DFT results

compound	symmetry	system	method	remark	result	measured
HfZrGe2Si2	C2	-	DFT (PBE)	-	atomic volume 17 Å³/atom	-
Y2TaNbO8	Immm, no. 71	-	DFT (PBE)	-	reciprocal of the direction-averaged inverse hole effective mass 2.297 m_0	-
ordered In0.5Ga0.5S	-	two-dimensional crystal, fixed InGaSe2 cell	DFT-LDA	doubtful	IP 6.4 eV	-
ScPS4	I-4, no. 82	-	PET-OMAD-S+D3(BJ) (machine-learned potential)	-	atomic volume 20 Å³/atom	-
LiAgSnNi3O8	R3m, no. 160	-	PET-OMat-S (machine-learned potential)	without LO-TO splitting	ω_max(Γ) 596 cm⁻¹	-
BaPbZr2O6	Pmm2	+1% uniaxial strain along [010]	HSE06@PBE	-	calculated lowest direct band-gap energy E_dir 4.999 eV	-
In5GaPAs5	P3m1, no. 156	+1.5% isotropic strain within the (0001) plane	PET-OMat-S+D3(BJ) (machine-learned potential)	-	atomic volume 28 Å³/atom	-
ordered CdS0.5Se0.5	R-3m, no. 166	pressure: 0.5 GPa	PET-OMAD-S (machine-learned potential)	-	atomic volume 21 Å³/atom	-
Ga4Al3As7	Cm, no. 8	+2.4% isotropic strain within the (100) plane	MACE-MPA-0 (machine-learned potential)	-	elastic strain energy 11.73 meV per atom; average in-plane stress (σ_xx + σ_yy)/2 (tensile > 0) 3.191 GPa	-
CoCu	P-6m2, no. 187	+0.75% isotropic strain within the (10-10) plane	MACE-MPA-0 (machine-learned potential)	-	elastic strain energy 0.911 meV per atom; average in-plane stress (σ_xx + σ_yy)/2 (tensile > 0) 1.678 GPa	-
ordered Ta0.25Nb0.75O2	Cmmm, no. 65	-	SCAN	-	D(E) averaged from about 0.4 eV below to about 0.4 eV above E_F 0.422 states/eV per atom	-
B1 KF	-	under uniaxial strain of +1% in the [001] direction	PET-OMAD-S+D3(BJ) (machine-learned potential)	-	atomic volume 18 Å³/atom	unstrained KF (Fm-3m): volume = 19.11 Å³/atom (diffraction)
Hf2SnSiO8	I-4m2, no. 119	+3% isotropic strain within the (100) plane	DFT (r2SCAN)	-	calculated electronic band gap 3.6 eV	-
ilmenite MgTiO3	-	pressure: 2.5 GPa	DFT (r2SCAN)	-	calculated electronic band gap 4.1 eV	MgTiO3 (geikielite, R-3) at ambient pressure: band gap = 3.7 eV
ordered W0.25Mo0.75Se2	Pmm2, no. 25	-1.5% isotropic strain within the (010) plane	r²SCAN+rVV10	-	calculated lowest direct band-gap energy E_dir 1.236 eV	-
YAgSn	P-62m, no. 189	-	PET-OMAD-S (machine-learned potential)	-	wavenumber of the lowest-lying optical phonon at the Brillouin zone centre (negative if imaginary) 61.09 cm⁻¹	-
cubic perovskite BaTiO3	-	pressure: 4 GPa	DFT (PBEsol)	-	atomic volume 12 Å³/atom	BaTiO3 (Pm-3m) at ambient pressure: volume = 12.86 Å³/atom (diffraction)
Hf2RhGa	Pmmm	-	DFT (PBEsol)	-	D(E) averaged from about 0.2 eV below to about 0.2 eV above E_F 0.838 states/eV per atom; Fermi velocity averaged over the Fermi surface 3.891 10⁵ m/s	-
LaFeB2	P41, no. 76	-	DFT (PBE)	-	highest spin moment of any atom 1.170 μ_B	-
ordered Ta0.75Nb0.25C	P-1, no. 2	C2/m-ordered, unlike-pair fraction 42%	DFT (PBE)	-	atomic volume 11 Å³/atom	-
AgCrSSe	R3m	+1% uniaxial strain along [0001]	LDA+U	-	highest spin moment of any atom 3.222 μ_B	-
hcp Ir	P63/mmc	-3% biaxial strain in the (0001) plane	GFN1-xTB (tight binding)	without LO-TO splitting	ω_max(Γ) 96 cm⁻¹	-
FeCo2Pt	P2/m, no. 10	-	EAM (force field)	-	atomic volume 12 Å³/atom	-
MoPt2	Immm, no. 71	-1.2% isotropic strain within the (001) plane	DFT (PBE)	-	distance from platinum to the furthest atom in its first coordination sphere 2.842 Å; out-of-plane strain ε_⊥ for the (001) orientation 0.863 %	-